{"formula": "ordered In0.5Al0.5As0.5Sb0.5", "sg": "R3m, no. 160", "xc": "PBE+D3(BJ)", "heat of formation [eV/atom]": -0.2}
{"formula": "ordered SnNCl0.75Br0.25", "case": "2D form", "xc": "DFT (PBEsol)", "remark": "doubtful", "EA [eV]": 5.0}
{"formula": "In2Ga2AlSb5", "sg": "Imm2", "xc": "SevenNet-l3i5 (machine-learned potential)", "remark": "without LO-TO splitting", "top zone-centre optical mode [cm⁻¹]": 268}
{"formula": "ordered Ga0.5Al0.5P0.25Sb0.75", "sg": "Pm, no. 6", "case": "(001) plane strained biaxially by +1.5%", "xc": "DFT (PBEsol)", "first-shell Ga bond distance (max.) [Å]": 2.702, "out-of-plane strain ε_⊥ for the (001) orientation [%]": -0.979}
{"formula": "CuGaSTe", "sg": "Aem2", "xc": "optB86b-vdW", "electronic density of states near the Fermi level (within about 0.4 eV) [states/eV per atom]": 0.112}
{"formula": "Hf2CN", "sg": "C2/m", "case": "on the lattice of Nb2CN", "xc": "DFT-LDA", "calculated band gap [eV]": 0.0}
{"formula": "ordered Mg0.25Cd0.25Zn0.5S", "sg": "P3m1, no. 156", "xc": "DFT (PBEsol)", "frequency of the lowest Γ-point optical mode (negative values denote imaginary frequencies) [cm⁻¹]": 41.55, "average electronic part of the relative permittivity": 5.632}
{"formula": "BaFe3NiC", "sg": "P6/mmm, no. 191", "xc": "DFT (PBE)", "average volume per atom [Å³/atom]": 14}
{"formula": "Ga4Al3As6P", "sg": "I-4m2, no. 119", "xc": "DFT (PBEsol)", "heat of formation [eV/atom]": -0.4}
{"formula": "HfSiO4", "sg": "F-43m, no. 216", "xc": "RPBE", "frequency of the lowest Γ-point optical mode (negative values denote imaginary frequencies) [cm⁻¹]": 27.80}
{"formula": "beta-Fe2PO5", "case": "(001) plane strained biaxially by -2%", "xc": "MACE-MPA-0 (machine-learned potential)", "elastic strain energy [meV/atom]": 6.921, "average of the two in-plane principal stresses (tension taken as positive) [GPa]": -4.892}
{"formula": "zinc-blende AlAs", "sg": "F-43m", "case": "-2% biaxial strain in the (001) plane", "xc": "HSE06@PBE", "calculated band gap [eV]": 1.9, "measured": "unstrained AlAs (zinc blende, F-43m): band gap 2.15 eV (300 K, indirect)"}
{"formula": "ordered ZnSe0.5Te0.5", "sg": "P3m1, no. 156", "xc": "PBE+D3", "heat of formation [eV/atom]": -0.4}
{"formula": "Ag2S", "sg": "Pn-3m, no. 224", "xc": "PET-MAD-S 1.6 (machine-learned potential)", "average volume per atom [Å³/atom]": 27, "measured": "Ag2S (P21/c): volume 18.90 Å³/atom (diffraction)"}
{"formula": "ScSi2TaO8", "sg": "I-4m2", "case": "-2% uniaxial strain along [001]", "xc": "DFT (PBE)", "directionally averaged hole effective mass (harmonic mean) [m0]": 2.231, "elastic strain energy [meV/atom]": 5.135, "uniaxial stress σ (positive in tension) [GPa]": -7.843}
{"formula": "Mn4InAlC2", "sg": "P-6m2", "case": "on the lattice of Ti4InAlC2", "xc": "DFT (PBE)", "average nearest-neighbor distance [Å]": 2.274, "mean distance between the manganese site and the 3 closest atoms [Å]": 2.045}
{"formula": "ordered Ba0.8Ca0.2CrO3", "sg": "P4/m, no. 83", "xc": "r2SCAN meta-GGA", "calculated band gap on the k-point mesh, which may exceed the true gap (0 if below 0.1 eV) [eV]": 0.00}
{"formula": "Cs3Cl2Br", "sg": "P-6m2, no. 187", "xc": "PET-MAD-S 1.6 (machine-learned potential)", "frequency of the lowest Γ-point optical mode (negative values denote imaginary frequencies) [cm⁻¹]": 35.91}
{"formula": "BC8 Si", "xc": "DFT (PBEsol)", "remark": "doubtful: it includes the strain energy of another functional's geometry", "relative energy ΔE vs. the lonsdaleite-type polymorph [meV/atom]": 110.6}
{"formula": "Nb3Ir3SnGeSi2", "sg": "Pm", "xc": "PET-OMat-S (machine-learned potential)", "heat of formation [eV/atom]": -0.4}
{"formula": "ZrVF6", "sg": "I4/mmm, no. 139", "xc": "BLYP", "max. atomic spin moment m_s [Bohr magnetons]": 2.539}
{"formula": "MoWN2", "sg": "P3m1", "case": "+0.5% biaxial strain in the (10-10) plane", "xc": "PET-OMAD-S (machine-learned potential)", "average volume per atom [Å³/atom]": 10}
{"formula": "cristobalite SiO2", "sg": "P41212, no. 92", "xc": "DFT-LDA", "energy difference ΔE with respect to the C2/c phase [meV/atom]": 28.08}
{"formula": "WMo5", "sg": "C2/m, no. 12", "case": "(100) plane strained biaxially by +2%", "xc": "DFT (PBEsol)", "calculated band gap [eV]": 0.0}
{"formula": "VCrRu2N4", "sg": "P3m1, no. 156", "xc": "DFT (PBEsol)", "mass density [g/cc]": 8.451, "average nearest-neighbor distance [Å]": 2.022, "unit-cell edge length a [Å]": 2.750, "lattice parameter c [Å]": 10.83, "mean distance between the vanadium site and the 6 closest atoms [Å]": 2.009}
{"formula": "hexagonal-diamond Ge", "sg": "P63/mmc", "case": "+3% uniaxial strain along [11-20]", "xc": "r2SCAN meta-GGA", "remark": "without LO-TO splitting", "top zone-centre optical mode [cm⁻¹]": 296, "measured": "unstrained Ge (4-layer polytype, P63/mmc): highest zone-centre phonon 299 cm⁻¹ (powder, Raman)"}
{"formula": "Zn6SeTe5", "sg": "P3m1", "case": "+2% uniaxial strain along [1-100]", "xc": "r2SCAN meta-GGA", "conduction-band effective mass [m0]": 0.17}
{"formula": "PdPtSe4O10", "sg": "P-1, no. 2", "case": "+0.8% uniaxial deformation along [001]", "xc": "rVV10", "average volume per atom [Å³/atom]": 15}
{"formula": "Li2MgPb", "sg": "P63/mmc", "xc": "r2SCAN meta-GGA", "average volume per atom [Å³/atom]": 23, "measured": "Li2MgPb (Fm-3m): volume 19.49 Å³/atom (diffraction)"}
{"formula": "AuCuAl", "sg": "P3m1, no. 156", "case": "at a pressure of 9 GPa", "xc": "r2SCAN meta-GGA", "unit-cell edge length a [Å]": 2.813, "lattice parameter c [Å]": 6.160, "mass density [g/cc]": 11.31, "average nearest-neighbor distance [Å]": 2.550, "mean distance between the gold site and the 12 closest atoms [Å]": 2.751}
{"formula": "InGaAs2", "sg": "P-4m2", "case": "on the lattice of InGaP2", "xc": "SevenNet-l3i5+D3(BJ) (machine-learned potential)", "frequency of the lowest Γ-point optical mode (negative values denote imaginary frequencies) [cm⁻¹]": 34.43}
{"formula": "Li2GeTeO6", "sg": "R3, no. 146", "case": "(11-20) plane strained biaxially by -0.5%", "xc": "HSE06@PBE", "calculated band gap [eV]": 3.2, "measured": "unstrained Li2GeTeO6 (R3): band gap 4.65 eV (powder, diffuse reflectance)"}